At the r2SCAN meta-GGA level, tetragonal CuPdPtCo2Si (No. 115) (4/4 SL) shows a DOS within ~0.4 eV of E_F of 0.606 states/eV per atom, a spin polarization around the Fermi energy of -38.75 % and a max. atomic spin moment m_s of 2.228 μ_B.
According to rSCAN, orthorhombic SnSb (No. 53) (4/4 SL) has a DOS within ~0.4 eV of E_F of 0.463 states/eV per atom.
According to r2SCAN meta-GGA, hexagonal ordered NbIrSi0.5Ge0.5 (No. 187) has an E_form of -0.68 eV per atom.
According to PET-OMat-S (machine-learned potential), D03 Fe3Ge has an E_form of -0.10 eV per atom.
At the MACE-MPA-0 (machine-learned potential) level, tetragonal Ni2AuCuCo (No. 99) (1/1 SL) shows an E_form of 0.12 eV per atom.
At the HSE06 hybrid DFT level, tetragonal GaPtSi (No. 129) shows a DOS within ~0.4 eV of E_F of 0.288 states/eV per atom.
According to PET-OMAD-S (machine-learned potential), AgSb (Pmma) has an E_form of 0.07 eV per atom.
At the GGA-PBEsol level, Ni2TeSe3S3 (P31m) (1 + 1 superlattice) shows an incompressibility of 66 GPa.
At the HSE06 hybrid DFT level, monoclinic MnCrAsP (No. 4) (2/2 SL) (remark: doubtful: it relaxed to a cell whose proportions differ from the given one's by over 8%) shows a mean atomic volume of 16.6 Å³/atom.
According to vdW-DF3-opt2, orthorhombic RhTa (No. 51) has a DOS within ~0.4 eV of E_F of 0.926 states/eV per atom.
At the r2SCAN meta-GGA level, monoclinic Ir3SiGe (No. 13) (2/2 SL) shows an average distance between Si and its 8 nearest neighbours of 2.500 Å and an average distance between Ge and its 8 nearest neighbours of 2.548 Å.
At the PBEsol+DMFT level, tetragonal Cu2NiCoLa2Si4 (No. 99) (1/1 SL) shows a maximum dynamically screened moment of a d shell in the paramagnetic state of 0.115 μ_B, a maximum short-time (τ = 0) d-shell moment of 1.364 μ_B and a mass enhancement factor of 1.124.
At the mBEEF level, orthorhombic IrSiP (No. 31) shows a mean atomic volume of 14.8 Å³/atom.
At the GGA-PBEsol level, cubic ZnFe4Hf (No. 216) shows an E_form of -0.22 eV per atom.
At the BEEF-vdW level, BeAlGaTe4 (P1) (2 + 2 superlattice) shows a mean atomic volume of 29.9 Å³/atom.
At the HSE06 hybrid DFT level, fluorite-type Al2Pt (No. 225) shows a mean atomic volume of 17.1 Å³/atom. Experiment gives Al2Pt (Fm-3m) a volume of 17.20 Å³/atom (diffraction).
According to revTPSS, monoclinic LaBrClI (No. 6) (1/1 SL) has a theoretical band gap of 2.85 eV.
According to PET-OMAD-S (machine-learned potential), trigonal Pb2Ba (No. 164) has an elastic stiffness c44 of 21.96 GPa, a Poisson's ratio ν_H in the Hill approximation of 0.298, a speed of sound (longitudinal, polycrystalline) of 2.387 km s⁻¹, a polycrystalline transverse sound velocity of 1.280 km s⁻¹ and a Debye temperature Θ_D from the average sound velocity of 128.3 K.
At the HISS level, orthorhombic InZrHfMg (No. 47) (2/2 SL) shows a DOS within ~0.4 eV of E_F of 0.627 states/eV per atom.
According to PBEsol+DMFT, rhombohedral AgCo4 (No. 166) has a maximum dynamically screened moment of a d shell in the paramagnetic state of 0.971 μ_B, a maximum short-time (τ = 0) d-shell moment of 1.667 μ_B and a mass enhancement factor of 2.550.
According to HSE06 hybrid DFT, monoclinic MoVHf8 (No. 11) (2/2 SL) has a magnetization M of 0.23 μB/atom.
At the HSE06 hybrid DFT level, orthorhombic ordered GeAs0.5P0.5 (No. 38) (1/1 SL) shows a theoretical band gap of 0.00 eV.
According to GGA-PBEsol, tetragonal Ni6PdCoGe4 (No. 99) (1/1 SL) has an E_form of -0.34 eV per atom.
According to GGA-PBEsol, tetragonal MgSiSb2 (No. 122) has a mean atomic volume of 29.9 Å³/atom.